compound & symmetry & functional & volume [Å³ per atom] & expt. \\
\hline
Ca3AgAl3Ge2 & P-62m, hexagonal & r2SCAN meta-GGA & 21.0 & - \\
Na8BeAl4Si7O24Cl2 & P-4 & r2SCAN meta-GGA & 14.8 & - \\
wurtzite LiCl & - & r2SCAN meta-GGA & 20.4 & LiCl (Fm-3m): volume 17.00 Å³/atom (diffraction) \\
SnGeO4 & I4_1md, tetragonal & r2SCAN+rVV10 & 10.6 & - \\